First-principles data

Li3Ni2Al3O8 (C2/m), neutral O vacancy, O-rich by r2SCAN+U -> formation enthalpy 6.02 eV
Mo3ZrN6 (P63/mcm, no. 193), point defect V_N⁰ by r2SCAN meta-GGA -> change in net spin moment caused by a single vacancy 0.00 Bohr magnetons
SmYGe2 (Pmn21) by GGA-PBEsol -> mean energy for a set of vacant lattice sites 2.10 eV
(310)-oriented GaSc5S4 surface (I4/m, no. 87) by r2SCAN meta-GGA -> work function Φ 3.26 eV
(0001)-oriented corundum-type cobalt sesquioxide surface, without spin polarization by r2SCAN+U -> specific surface energy 2.26 J/m^2
strontium uranate (Cmmm, no. 65) by r2SCAN meta-GGA -> shear modulus G 39 GPa, Young's modulus 105 GPa
B3AsP2 (Cc, no. 9), point defect H_i by r2SCAN, against HSE06's band edges -> donor CTL below the CB minimum 1.06 eV, deepest defect level measured from the nearest band edge 0.83 eV, acceptor charge transition level referenced to the VBM 1.50 eV, ΔE_form(H_i, q = +1) at the VBM 2.24 eV
BeCN2 (I-4m2, no. 119) by r2SCAN meta-GGA -> density ρ 2.15 g/cm^3, formation energy ΔE_cp relative to the most competing phases 57 meV per atom, cohesive energy per atom 5.78 eV atom⁻¹
Ac2BaTe4 (I-42d, no. 122) by r2SCAN+rVV10 -> mean atomic volume 36.6 Å3/atom
TaNaSe2 (P-6m2, no. 187), elements: metals by r2SCAN+rVV10 -> formation energy of the most stable exchange antisite pair 6.30 eV
FeAl12Mo11O36 (Cm) by r2SCAN+U -> mean atomic volume 11.9 Å3/atom
wurtzite mercuric telluride by r2SCAN+rVV10 -> mean atomic volume 34.8 Å3/atom; vs lab value: HgTe (F-43m): volume 33.70 Å³/atom (diffraction)
Al2Sc5Li (P4/mmm, no. 123) by r2SCAN meta-GGA -> mean atomic volume 21.1 Å3/atom
CuGaCOCl4 (P-1), (20-1) surface by r2SCAN+rVV10 (remark: perhaps lowered by a distortion) -> specific surface energy 0.36 J/m^2
Zn2HgSi3As6 (Fdd2, no. 43) by DD-RSH-CAM with spin-orbit coupling -> computed E_g^dir − E_g (DD-RSH-CAM) 0.00 eV
Ag2S (Cmcm) by HSE06 hybrid DFT -> computed direct band gap 2.11 eV, computed band-gap energy (incl. SOC) 1.66 eV; vs lab value: Ag2S (P21/c): band gap 1.1 eV, band gap 1.1 eV (approximate value)
CdS (C2/m) by r2SCAN+rVV10 -> density ρ 4.30 g/cm^3, cohesive energy per atom 2.91 eV atom⁻¹; vs lab value: CdS (P63mc): cohesive energy 132 kcal/mol; CdS (greenockite, hexagonal, P63mc): density 4.82 g/cm³
Sn(SO4)2 (P21/c) by r2SCAN meta-GGA -> shear modulus G 33 GPa, Young's modulus 83 GPa
(0001)-oriented AuCaC4 surface (P6/mmm, no. 191) by r2SCAN meta-GGA -> specific surface energy 0.29 J/m^2
(100)-oriented CoLaSi3 surface (I4mm, no. 107), without spin polarization by r2SCAN meta-GGA -> specific surface energy 1.26 J/m^2
aluminum monoxycarbide (Pna21, no. 33) by r2SCAN meta-GGA -> density ρ 3.06 g/cm^3, formation energy ΔE_cp relative to the most competing phases 79 meV per atom; vs lab value: Al2CO (wurtzite, P63mc): density 3.09 g/cm³ (X-ray density)
NaNbS2 (P63/mmc) by r2SCAN meta-GGA -> formation enthalpy -1.43 eV atom⁻¹
BeZnO2 (Pca21, no. 29) by HSE06 hybrid DFT -> computed direct band gap 4.70 eV, density ρ 4.91 g/cm^3, formation energy ΔE_cp relative to the most competing phases 47 meV per atom
(110)-oriented LaI2Cl surface (I4/m, no. 87) by r2SCAN meta-GGA -> specific surface energy 0.05 J/m^2